DFT results

orthorhombic GeSi7 (space group No. 25) (strained +1.5% in shear between [100] and [010]) was studied in DFT-r2SCAN (remark: without LO-TO splitting), where its maximum zone-center phonon frequency (no LO-TO splitting) equals 510 cm^-1.
In4As3Sb (space group P3m1) was studied in DFT-PBE, where its elastic modulus C44 equals 18.82 GPa.
rhombohedral TiTaNb2Ir8 (space group No. 160) was studied in DFT-r2SCAN, where its density equals 16.77 g cm⁻³, its average distance from each atom to its closest neighbor equals 2.642 Å, its unit cell dimension a equals 5.132 Å, its length of lattice vector c equals 25.43 Å and its average distance from the Ir site to its 6 nearest neighbors equals 2.576 Å.
monoclinic Ag2InGaO4 (space group No. 10) was studied in DFT-PBE, where its enthalpy of formation equals -1.07 eV/atom.
A 2D form of ScBCO was studied in DFT-r2SCAN, where its calculated direct band gap equals 0.641 eV.
Within DFT-PBE, SrF2 (space group Pnma) is found to have a static dielectric constant κ of 11.3. As measured, SrF2 (Fm-3m) has a static permittivity of 6.5 (300 K, 500 Hz to 100 GHz).
Within DFT-PBEsol, monoclinic TiIr3O8 (space group No. 12) (uniaxially strained by +3.6% along [010]) is found to have a longest center-to-vertex distance in the O coordination polyhedron of 2.023 Å and an average strain perpendicular to the loading direction of -1.331 %.
CdZn4O5 (space group I-4m2) was studied in SevenNet-0 (machine-learned potential), where its elastic modulus C44 equals 48.05 GPa, its Poisson's ratio (Hill) equals 0.384, its longitudinal wave velocity of the polycrystalline aggregate equals 5.355 km s⁻¹, its speed of sound (shear waves, polycrystal) equals 2.324 km s⁻¹ and its Debye temperature from elastic wave velocities equals 330.4 K.
Within GFN1-xTB (tight binding), a 2D form of NbMoSe3S is found to have a calculated Eg of 0.00 eV.
trigonal HfTaSnS6 (space group No. 156) (under an applied pressure of 2 GPa) was studied in PBE+SOC, where its electronic DOS in a window of about ±0.2 eV centered on the Fermi energy equals 0.249 states/eV per atom.
orthorhombic LiRh3 (space group No. 44) (biaxially strained by -1.6% in the (100) plane) was studied in DFT-PBE, where its V/N equals 13.3 Å³/atom.
Within GW (G₀W₀@PBE), trigonal CaMg2Sb2 (space group No. 164) (under uniaxial strain of +2.4% in the [1-100] direction, other dimensions fixed) is found to have a calculated direct band gap of 1.822 eV.
Within DFT-PBEsol, SrCa2F6 (space group I4/mmm) (+1.5% uniaxial strain along [100]) is found to have a V/N of 14.3 Å³/atom.
Within PW91, D022 NbAl3 (space group I4/mmm) (+2.25% shear strain between [110] and [001]) is found to have a calculated Eg of 0.00 eV. In the lab, unstrained NbAl3 (phase not stated) shows a band gap of 0 eV (metallic, no gap).
Within PW91, delafossite copper indium oxide (biaxially strained by +2.25% in the (11-20) plane) (remark: without LO-TO splitting) is found to have a maximum zone-center phonon frequency (no LO-TO splitting) of 591 cm^-1. When unstrained CuInO2 (3-layer polytype, R-3m) is measured, the highest zone-centre phonon is 678 cm⁻¹ (powder, Raman).
Within HSE06@PBE, a 2D form of molybdenum ditelluride (MoTe2) is found to have a calculated Eg of 1.51 eV.
Within DFT-PBEsol, cubic AlGa3N4 (space group No. 215) (in the unit cell of Sc3AlN4) (remark: without LO-TO splitting) is found to have a maximum zone-center phonon frequency (no LO-TO splitting) of 560 cm^-1.
Within DFT-PBEsol, orthorhombic Ni2CuSn (space group No. 40) is found to have a V/N of 12.8 Å³/atom. Experiment gives Ni2CuSn (Fm-3m) a volume of 13.05 Å³/atom (diffraction).
Within DFT-PBE, monoclinic TaNb2AsO10 (space group No. 6) (remark: doubtful: it relaxed to a cell whose proportions differ from the given one's by over 8%) is found to have an enthalpy of formation of -2.24 eV/atom.
tetragonal MgPbF6 (space group No. 123) (under an applied pressure of 6 GPa) was studied in DFT-PBE, where its electronic DOS in a window of about ±0.2 eV centered on the Fermi energy equals 0.292 states/eV per atom.
orthorhombic Rb4Mg3NiF12 (space group No. 65) was studied in DFT-r2SCAN, where its net magnetization equals 0.10 μB per atom.
orthorhombic TiW2NbO8 (space group No. 47) was studied in DFT-PBE (remark: without LO-TO splitting), where its maximum zone-center phonon frequency (no LO-TO splitting) equals 706 cm^-1.
hexagonal RuPt (space group No. 187) (biaxially strained by -1.5% in the (11-20) plane) was studied in DFT (LDA), where its electronic DOS in a window of about ±0.2 eV centered on the Fermi energy equals 1.327 states/eV per atom and its average Fermi velocity equals 3.641 10⁵ m/s.
tetragonal SnGeSi14 (space group No. 111) (biaxially strained by -1.6% in the (001) plane) was studied in DFT (LDA) (remark: doubtful: the gap is so narrow that the bands may be crossed or inverted), where its calculated direct band gap equals 0.126 eV.
tetragonal KNaPbN2 (space group No. 115) was studied in PET-MAD-S 1.6 (machine-learned potential), where its elastic modulus C11 equals 73.81 GPa, its elastic modulus C12 equals 40.96 GPa, its elastic modulus C13 equals 24.05 GPa, its elastic modulus C33 equals 62.40 GPa and its elastic modulus C44 equals -8.26 GPa.
BaPbZr2O6 (space group P4/mmm) (-1.6% uniaxial strain along [001]) was studied in PET-OMAD-S (machine-learned potential), where its V/N equals 14.3 Å³/atom.
monoclinic vanadium dioxide (VO2) (space group No. 14) was studied in DFT-PBEsol, where its V/N equals 9.0 Å³/atom. Experimentally, it has a volume of 9.79 Å³/atom (diffraction).
rock-salt barium selenide (space group No. 225) was studied in MACE-MPA-0 (machine-learned potential), where its V/N equals 37.1 Å³/atom. In experiments on it, the volume is 35.94 Å³/atom (diffraction).
monoclinic Li5SbO5 (space group No. 12) was studied in DFT-r2SCAN, where its average electron effective mass equals 0.57 m₀.
Within DFT (LDA), orthorhombic TaRuAgCo (space group No. 47) is found to have a V/N of 13.8 Å³/atom.
Within TPSS, tetragonal Au2HgSnSe4 (space group No. 121) (remark: doubtful: it includes the strain energy of another functional's geometry) is found to have an enthalpy of formation of -0.05 eV/atom.
monoclinic GaAlO3 (biaxially strained by +1.2% in the (010) plane) was studied in HSE06@PBE, where its calculated direct band gap equals 4.923 eV. In experiments on GaAlO3 (alloy, R-3c), the band gap is 6.45 eV (film, XPS energy-loss onset).